With r²SCAN, we obtain for Mg3ZnSe4 (No. 65) a computed band gap Eg of 0.92 eV.

Calculations on Sr2InTaO6 (No. 12) (+3% isotropic strain within the (100) plane) with HSE06@PBE yield a computed band gap Eg of 5.28 eV. Measurements on unstrained Sr2InTaO6 (P21/c) find a band gap of 3.84 eV (powder, diffuse reflectance).

Calculations on KPbCl3 (No. 221) with LAK yield a computed band gap Eg of 2.86 eV.

Calculations on InGaSbAs (P3m1) with HSEsol yield a computed band gap Eg of 0.00 eV.

Calculations on InGaPAs (No. 25) with HSE06 yield a computed band gap Eg of 0.89 eV.

With PBE, we obtain for cubic GeTe (Fm-3m) a computed band gap Eg of 0.17 eV. In the lab, GeTe (R3m) shows an optical gap of 0.8 eV (crystalline, approximate absorption edge, probably Burstein-shifted above the true gap).

With HSE06@PBE, we obtain for zincblende aluminum antimonide (-2.4% isotropic strain within the (001) plane) a computed band gap Eg of 1.58 eV. In experiments on unstrained AlSb (F-43m), the band gap is 1.68 eV (27 K).

Calculations on Hg5S3SeTe (No. 160) (constrained to the Cd5S3SeTe lattice) with PBEsol yield a computed band gap Eg of 0.00 eV.

Calculations on cesium arsenide (Cs3As) (No. 225) with GW (G0W0@PBEsol) yield a computed band gap Eg of 1.21 eV.

Calculations on InGaP2 (No. 156) (-2.25% (10-10) biaxial strain, out-of-plane dimension fixed) with PBE yield a computed band gap Eg of 0.71 eV. As measured, unstrained InGaP2 (phase not stated) has a band gap of 1.86 eV (lattice-matched to GaAs; varies with ordering).

Calculations on BiSbS2I2 (No. 31) (+1.5% uniaxial deformation along [100]) with HSE06+D3(BJ) yield a computed band gap Eg of 2.29 eV.

With HSE06@PBE, we obtain for GaAl3Se6 (No. 148) (remark: doubtful: the step to a band edge, which was taken from another method's bands, may not hold here) a computed band gap Eg of 0.82 eV.

Calculations on HZO (HfZrO4) (No. 115) with GW (G0W0@LDA) yield a computed band gap Eg of 6.08 eV.

Calculations on a two-dimensional crystal of Ga2TeSe (in-plane uniaxial ε = -1%, ⊥ shortest lattice translation) with LDA yield a computed band gap Eg of 1.08 eV.

Calculations on wurtzite aluminum nitride (No. 186) with WC yield a computed band gap Eg of 4.11 eV. Experiment gives AlN (P63mc) a band gap of 6.2 eV (wurtzite, 300 K, direct).

Calculations on InLiH2F2 (No. 160) (pressurized to 6 GPa) with HSE06@PBE yield a computed band gap Eg of 3.22 eV.

Calculations on hexagonal MnFeP with AM05 yield a computed band gap Eg of 0.00 eV.

With LDA, we obtain for In3GaTe3Se (No. 71) (+0.8% uniaxial deformation along [100]) a computed band gap Eg of 0.00 eV.

Calculations on BaSr2Ti3O9 (P4/mmm) (+1.6% biaxial strain in the (001) plane) with r²SCAN yield a computed band gap Eg of 2.14 eV.

With PBEsol, we obtain for WCoNiSi6 (No. 107) (pressurized to 6 GPa) a computed band gap Eg of 0.00 eV.

Calculations on indium monotelluride (InTe) (No. 194) (-3.6% isotropic strain within the (0001) plane) with PBE+D3(BJ) yield a computed band gap Eg of 0.39 eV. Experiment gives InTe (P63/mmc) a band gap of 1.8 eV (film, 2 layers, scanning tunnelling spectroscopy).

With HSE06@PBE, we obtain for Sn3GeSi2N8 (Pm) a computed band gap Eg of 2.72 eV.

Calculations on Sr2BiNbO6 (No. 25) (constrained to the Ba2BiNbO6 lattice) with PBE0@PBE yield a computed band gap Eg of 3.53 eV.

With revPBE, we obtain for BaTiGe (P4/nmm) (+1.6% biaxial strain in the (001) plane) a computed band gap Eg of 0.00 eV.